First-principles data

## L10 iron platinum, uniaxial [100] strain of +1%
r2SCAN-L results
volume: 14.1 Å³/atom
observed: unstrained FePt (P4/mmm): volume = 13.80 Å³/atom (diffraction)